Simulation summary

chromium molybdenum oxide (Cr₆MoO₁₂) in R3̄ by PBE+U => largest local magnetic moment (spin contribution) 2.980 μ_B
Sr₂RuO₂S₂ in I4/mmm by GGA-PBEsol => mean atomic volume 17.0 Å3/atom
Cd2SeTe in R3m by GGA-PBE => bulk modulus 39 GPa
B₆N₅P in R3, -1.2% biaxial strain parallel to (0001) by GGA-PBEsol => computed Eg (direct) 3.600 eV
TlAgNiF4 in I4mm by r²SCAN => net spin moment 0.29 μ_B/atom
KNO3 in R3m, +1% uniaxial strain along [1-100] by GGA-PBE => lowest Γ-point phonon frequency excluding acoustic modes (imaginary reported as negative) 70.45 1/cm, mean clamped-ion dielectric constant 2.131, polarization-averaged long-wavelength refractive index 1.460; vs measured: unstrained KNO3 (Pnma): refractive index 1.335 (at 589 nm, lower of two listed indices)
Fe-Co-Pt-Ni compound FeCo₃PtNi₃ in Pmm2, uniaxially strained by +1.2% along [010] by GGA-PBEsol => computed energy band gap 0.00 eV
tungsten carbide (WC) in R3m, -3.6% biaxial strain parallel to (0001) by DFT-LDA => mean atomic volume 9.6 Å3/atom; vs measured: unstrained WC (P-6m2): volume 10.38 Å³/atom (300 K, diffraction)